{"formula": "Al2SeS", "sg": "R3m, no. 160", "case": "Se_S^0 defect (site 2 of 2), 32 atoms per supercell", "xc": "PBE+D3(BJ)", "remark": "doubtful", "computed largest gap near EF [eV]": 1.188}
{"formula": "Ba2SnO4", "case": "(001) surface slab, roughly 13 Å in thickness, outermost Ba sites occupied by Pb", "xc": "rev-vdW-DF2", "IP [eV]": 5.3}
{"formula": "corundum-type In2O3", "xc": "r2SCAN", "a [Å]": 5.519, "lattice parameter c [Å]": 14.59, "observed": "a = 5.483, c = 14.493 Å (powder XRD)"}
{"formula": "In2AlPAs2", "sg": "Cm, no. 8", "case": "(010) face, 6.2 Å thick layer", "xc": "PBE+D3(BJ)", "remark": "doubtful: it includes the strain energy of another functional's geometry", "γ_surf [J m⁻²]": 0.8}